Q: What does HSE06@PBE give for zinc silicon nitride (ZnSiN2) [#156] ((0001) plane strained biaxially by +1.5%, remaining dimensions unchanged)?
A: The calculated bandgap energy is 2.06 eV.

Task: estimate the revTPSS result for Pt2GeSi [#31] (+1.5% axial strain in the [010] direction).
Answer: DOS within ~0.2 eV of EF 0.233 states/eV per atom

Task: estimate the LDA (VWN) result for HfZrN2 [#123].
Answer: DOS within ~0.2 eV of EF 0.315 states/eV per atom and mean Fermi speed 9.835 10⁵ m/s

Task: estimate the DFT-PBE result for Zn6S3Te2Se [#157].
Answer: crystallographic density Dx 4.802 g/cm^3, mean nearest-neighbour distance 2.426 Å, length of lattice vector a 7.023 Å, lattice parameter c 6.661 Å and average distance from the Zn site to its 4 nearest neighbors 2.492 Å

Task: estimate the DFT-PBE result for BaZnFeH6 [#216].
Answer: enthalpy of formation -0.14 eV atom⁻¹

Q: What does DFT-PBEsol give for WMo [#141]?
A: The atomic volume is 15.5 Å³ per atom.

Task: estimate the rigid-ion Morse (force field) result for α-cristobalite SiO2 [P41212].
Answer: atomic volume 13.3 Å³ per atom
In experiments on it, the volume is 14.11 Å³/atom (10 K, diffraction).

Q: What does DFT-HSE06 give for HfSSe [#156] ([1-100]–[11-20] shear strain: +1.5%)?
A: The calculated direct band gap is 2.303 eV.

Task: estimate the PET-OMAD-S (machine-learned potential) result for BST 50/50 (BaSrTi2O6) [#123].
Answer: atomic volume 12.2 Å³ per atom

Q: What does LDA+U give for LiCuAg6O4 [#5] (remark: doubtful: the cell's symmetry or starting geometry may have kept it from a lower structure)?
A: The harmonic mean of the directional hole effective masses is 1.937 m_0.

Q: What does DFT-PBEsol give for In2AlN2As [#156]?
A: The crystallographic density Dx is 5.846 g/cm^3, the mean nearest-neighbour distance is 2.124 Å, the length of lattice vector a is 3.220 Å, the lattice parameter c is 11.37 Å and the average distance from the N site to its 4 nearest neighbors is 2.053 Å.

Task: estimate the SCAN result for Pb3CdS2Te2 [#123].
Answer: calculated bandgap energy 0.00 eV